{"compound": "Co2 In9 K1", "space_group": "P6/mmm, hexagonal", "system": "-3% biaxial strain parallel to (10-10)", "method": "r2SCAN", "average volume per atom [A^3/atom]": 22.5, "experiment": "unstrained Co2 In9 K1 (P6/mmm): volume = 23.63 Å³/atom (293 K, diffraction)"}
{"compound": "Br1 Fe2 P1", "space_group": "R-3m, rhombohedral", "method": "PET-OMat-S (machine-learned potential)", "average volume per atom [A^3/atom]": 15.6}
{"compound": "Ba1 C1 Se1 Sn1", "space_group": "R3m, rhombohedral", "system": "external pressure of 2 GPa", "method": "optB88-vdW", "average volume per atom [A^3/atom]": 30.1}
{"compound": "Ba1 S6 Sr1 Zr2", "space_group": "P-6m2, hexagonal", "system": "external pressure of 2 GPa", "method": "revPBE", "average volume per atom [A^3/atom]": 25.0}
{"compound": "cubic GeTe", "space_group": "Fm-3m", "system": "-3% biaxial strain in the (001) plane", "method": "PBEsol", "average volume per atom [A^3/atom]": 24.2, "experiment": "unstrained GeTe (Fm-3m): volume = 27.27 Å³/atom (diffraction)"}
{"compound": "AuCu3-type ScIn3", "method": "PET-OMat-S (machine-learned potential)", "average volume per atom [A^3/atom]": 23.5, "experiment": "volume = 22.18 Å³/atom (diffraction)"}
{"compound": "CoAl7", "space_group": "Pmmm", "system": "+1% biaxial strain in the (001) plane", "method": "PBEsol", "average volume per atom [A^3/atom]": 14.9}
{"compound": "beta-Si3N4", "space_group": "P63/m", "system": "started as P63/m", "method": "PET-OMat-S+D3(BJ) (machine-learned potential)", "average volume per atom [A^3/atom]": 10.4, "experiment": "volume = 10.39 Å³/atom (200 K, diffraction)"}
{"compound": "Cu1 Pt1", "space_group": "P3m1, trigonal", "method": "r2SCAN", "average volume per atom [A^3/atom]": 13.7}
{"compound": "ε-Ag3Sn", "space_group": "Pmmn, orthorhombic", "system": "+0.75% biaxial strain parallel to (001)", "method": "PBE", "average volume per atom [A^3/atom]": 19.5, "experiment": "unstrained Ag3Sn (Pmmn): volume = 18.49 Å³/atom (diffraction)"}
{"compound": "carbon dioxide (CO2)", "space_group": "P6422, hexagonal", "method": "PBEsol", "average volume per atom [A^3/atom]": 8.1, "experiment": "CO2 (Pa-3): volume = 14.82 Å³/atom (150 K, diffraction)"}
{"compound": "Ge3 S2 Se1", "space_group": "Immm, orthorhombic", "method": "PBEsol", "average volume per atom [A^3/atom]": 19.9}